Simulation summary

1. Cu2HgSiSeS3 (Cm): r2SCANh energy of formation -0.50 eV/atom
2. LuBi3O6 (R-3): HSE volume 17.2 Å³/atom
3. Li8PbO6 (R-3): r²SCAN volume 9.2 Å³/atom; vs observed: volume = 9.24 Å³/atom (diffraction)
4. La2PtO4 (Cmce): r²SCAN density 8.35 g/cm³, energy above competing phases 36 meV/atom, cohesive energy 6.37 eV/atom
5. AlSe (R3m), start: r²SCAN: G0W0 from r2SCAN least direct gap by G0W0 from r2SCAN 3.56 eV, excess of the least direct gap over the band gap by G0W0 from r2SCAN 1.06 eV
6. TlAc3O6 (Cmc21): r²SCAN energy of formation -2.93 eV/atom
7. Ga2SnTe (I-42d): r2SCAN+rVV10 theoretical band gap 0.35 eV
8. MgZn2N2 (P-3m1): r²SCAN density 5.60 g/cm³, energy above competing phases 30 meV/atom, cohesive energy 3.17 eV/atom